Formula	Symmetry	Case	Functional	Result	measured
CsKTeCl$_{6}$	F$\bar{4}$3m	-	PET-MAD-S 1.6 (machine-learned potential)	longitudinal speed of sound in a polycrystal 2.687 km/s; transverse speed of sound in a polycrystal 1.512 km/s; elastic Debye temperature 159.6 K	-
NbTi$_{2}$O$_{6}$	C222	-	GGA-PBEsol	formation energy -2.8 eV/atom	-
ZnSiS3	-	sheet	r²SCAN	formation energy -0.5 eV/atom	-
HfZr$_{3}$Ti$_{2}$N$_{6}$	Amm2	+3% biaxial strain in the (001) plane	r²SCAN	density of states within about 0.4 eV of the Fermi level 0.388 states/eV per atom; energy relative to the unstrained cell 35.07 meV/atom; mean in-plane stress, positive in tension 15.90 GPa	-
CrMoO6	Amm2	-	rev-vdW-DF2	density of states within about 0.2 eV of the Fermi level 0.136 states/eV per atom	-
HfTiO$_{4}$ (hafnium titanate)	P$\bar{4}$m2	-	r²SCAN	formation energy -3.4 eV/atom	HfTiO4 (orthorhombic alpha-PbO2 type, disordered, Pbcn): formation enthalpy -3.513 eV/atom (powder, 298 K, oxide-melt solution calorimetry with tabulated oxide enthalpies)
GeC (germanium carbide)	P3m1	-	PBEsol+D3(BJ)	formation energy 0.3 eV/atom	-
Cr2CoGa	Fm-3m	-	RPBE	density of states within about 0.2 eV of the Fermi level 1.216 states/eV per atom; mean Fermi velocity 1.743 10⁵ m/s; spin polarisation near the Fermi level 62.08 %; largest spin moment on one atom 2.368 μB	-